When Fe2O3 (C2) is calculated with the learned potential PET-OMATPES, at its own relaxed structure and not DFT's, the volume V after geometry optimisation with a machine-learned force field is 10.97 A^3/atom, the formation energy from a machine learning potential at its own optimized geometries is -1.484 eV/atom and the ΔE_MLIP vs. competing phases (all phases MLIP-relaxed) is 31 meV per atom. In experiments on Fe2O3 (R-3c), the volume is 10.06 Å³/atom (diffraction). In experiments on Fe2O3 (hematite, R-3c), the formation enthalpy is -196.5 kcal/mol (298 K).
When NdRhPd5Pb (Immm) is calculated with the learned potential PET-OMat, at its own relaxed structure and not DFT's, the volume V after geometry optimisation with a machine-learned force field is 17.67 A^3/atom, the formation energy from a machine learning potential at its own optimized geometries is -0.405 eV/atom and the ΔE_MLIP vs. competing phases (all phases MLIP-relaxed) is 89 meV per atom.